formula & symmetry & case & theory & theoretical band gap [eV] & experimental value \\
\hline
orthorhombic Nb2TiC3 & Immm, No. 71 & - & DFT (PBE) & 0.00 & - \\
trigonal CuI & P-3m1, No. 164 & - & GW (G0W0 from PBE) & 2.63 & CuI (F-43m): band gap 2.95 eV \\
trigonal GaAl2Sb3 & P3m1, No. 156 & - & GW (G0W0 from PBE) & 0.81 & - \\
rutile TiO2 & P42/mnm, No. 136 & under biaxial strain of +0.5% in the (001) plane & hybrid DFT (HSE06) & 3.31 & unstrained TiO2 (rutile, P42/mnm): band gap 3.0 eV (direct) \\
2H-LiNbS2 & - & [11-20] axis strained uniaxially by -1.2% & hybrid DFT (HSE06) & 1.17 & - \\
trigonal CuTiS2 & P-3m1, No. 164 & - & DFT-LDA & 0.00 & - \\
monoclinic Ta2Nb2AsP3 & Cm, No. 8 & - & optB88-vdW & 0.00 & - \\
orthorhombic Ag3Cu3SnSb & Pmm2, No. 25 & under biaxial strain of +2% in the (001) plane & DFT (PBEsol) & 0.00 & - \\